First-principles data

InNaO (space group P4/mmm) by DFT-PBEsol (remark: without LO-TO splitting) → highest optical phonon frequency at Γ 292 1/cm
tetragonal NaAuS₂ (space group I4₁/amd) by DFT-PBE (remark: doubtful: it includes the strain energy of another functional's geometry) → enthalpy of formation -0.36 eV per atom
hexagonal Co₂RhNiP₂ (space group P6̄2m), under uniaxial strain of +2% in the [0001] direction, other dimensions fixed by DFT-r2SCAN → net spin moment 0.27 μ_B/atom
orthorhombic In₇NP₃As₃ (space group Imm2) by DFT-PBEsol → longest As–X distance (X = first-shell neighbor) 2.607 Å
3R-WS₂, +2.4% [11̄00]/[0001] shear strain by PBE0 → calculated energy gap 2.14 eV; vs experiment: unstrained WS2 (3R, R3m): optical gap = 2.07 eV
orthorhombic SrYCoO₄ (space group Cmcm), Amm2 ordering, 78% unlike pairs by vdW-DF-cx (remark: doubtful: it includes the strain energy of another functional's geometry) → ΔE relative to the I4mm configuration 46.20 meV atom⁻¹
CaMgSn2 (space group P4/mmm), on the lattice of CaZnSn2 by LAK → electronic density of states near the Fermi level (within about 0.2 eV) 0.399 states/eV per atom
cubic BaBiO₃ (space group Pm3̄m) by MACE-MPA-0 (machine-learned potential) → ΔE (vs. C2/m phase) 20.86 meV atom⁻¹
trigonal Ta₃Nb₂VN₆ (space group P3) by optB86b-vdW → electronic density of states near the Fermi level (within about 0.4 eV) 0.156 states/eV per atom
orthorhombic Li₆CoMnN₄ (space group I222), +0.75% isotropic strain within the (001) plane by WC (remark: doubtful) → calculated energy gap 0.00 eV
tetragonal Sr₂HfNbO₆ (space group P4/mmm) by DFT-r2SCAN → average volume per atom 13.6 Å^3/atom
TlGeBrI2 (space group Cm) by DFT-PBEsol → calculated energy gap 0.79 eV
rhombohedral PbSiP₂ (space group R3m), -1.6% isotropic strain within the (0001) plane by PET-MAD-S 1.6+D3(BJ) (machine-learned potential) → average volume per atom 25.8 Å^3/atom
rhombohedral IrCo (space group R3̄m), -0.8% isotropic strain within the (112̄0) plane by DFT-PBEsol → cell length a 2.622 Å, c lattice constant 12.32 Å, ρ_calc 16.95 g/cc, average nearest-neighbor distance 2.548 Å, shortest bond length from Co to its first coordination sphere 2.548 Å, longest Co–X distance (X = first-shell neighbor) 2.647 Å
oldhamite (CaS) by DFT-r2SCAN → average volume per atom 23.2 Å^3/atom; vs experiment: volume = 23.03 Å³/atom (diffraction)
cubic Mn₆Ni₁₆P₇ (space group Fm3̄m) by DFT-PBE → average volume per atom 11.4 Å^3/atom; vs experiment: volume = 11.57 Å³/atom (diffraction)
orthorhombic NbZrTi₂Si₈ (space group Amm2) by DFT-r2SCAN → electronic density of states near the Fermi level (within about 0.4 eV) 0.320 states/eV per atom
tetragonal CaNi₂Si₂ (space group I4/mmm), external pressure of 6 GPa by DFT (LDA) → cell length a 3.851 Å, c lattice constant 9.386 Å, ρ_calc 5.097 g/cc, average nearest-neighbor distance 2.386 Å, ⟨dNN⟩ (Ni site, 4-fold coordination) 2.237 Å; vs experiment: CaNi2Si2 (I4/mmm) at ambient pressure: a = 3.987, c = 9.672 Å (diffraction)
tetragonal ScAlN₂ (space group P4/mmm), uniaxial strain ∥ [100]: -1% by PET-OMat-S (machine-learned potential) → softest optical mode frequency at q = 0 (negative if unstable) 112.3 1/cm
BaSrZrTiO6 (space group Pmm2), -0.8% uniaxial strain along [001] by rigid-ion Morse (force field) (remark: doubtful) → E(ε) − E(0) 0.720 meV atom⁻¹, uniaxial stress (tension positive) -2.134 GPa
orthorhombic CdHg₄STe₄ (space group Imm2) by MACE-MPA-0+D3(BJ) (machine-learned potential) → softest optical mode frequency at q = 0 (negative if unstable) 19.09 1/cm
tetragonal MoFeGa (space group I4mm) by PET-OMat-S (machine-learned potential) → softest optical mode frequency at q = 0 (negative if unstable) 175.6 1/cm
monoclinic Al₁₀P₈SbAs (space group Pm), lattice parameters set to Ga₁₀P₈SbAs values by DFT-PBE → directional harmonic mean hole mass ⟨1/mh*⟩⁻¹ 0.317 mₑ
W2Cu (space group Fm-3m) by DFT-PBEsol → ρ_calc 15.00 g/cc, average nearest-neighbor distance 2.494 Å, cell length a 5.759 Å, ⟨dNN⟩ (Cu site, 8-fold coordination) 2.494 Å
monoclinic ZnCrSi (space group C2) by SevenNet-l3i5 (machine-learned potential) (remark: without LO-TO splitting) → highest optical phonon frequency at Γ 357 1/cm
orthorhombic B₂Al₂P₃As (space group Amm2) by PET-OMAD-S+D3(BJ) (machine-learned potential) → softest optical mode frequency at q = 0 (negative if unstable) 99.40 1/cm
Cd2SnSe3 (space group P-3m1), on the lattice of Pb2SnSe3 by DFT-PBE → bulk modulus B0 24 GPa
monoclinic GeSiO₄ (space group C2/m) by MACE-MPA-0 (machine-learned potential) → average volume per atom 8.9 Å^3/atom
trigonal HfVTiN₃ (space group P3m1) by PET-OMat-S (machine-learned potential) → elastic stiffness constant C44 169.8 GPa, νH 0.258, longitudinal wave speed cL in a polycrystal 6.944 km/s, transverse elastic wave velocity in the polycrystal 3.965 km/s, ΘD (elastic) 606.4 K
tetragonal AlSi₂TaO₈ (space group I4̄m2) by DFT-PBEsol → enthalpy of formation -2.84 eV per atom
osbornite (TiN), uniaxial strain ∥ [001]: +0.5% by DFT-r2SCAN (remark: without LO-TO splitting) → highest optical phonon frequency at Γ 522 1/cm
tetragonal AlInP₂ (space group P4/mmm) by DFT-r2SCAN → electronic density of states near the Fermi level (within about 0.2 eV) 0.474 states/eV per atom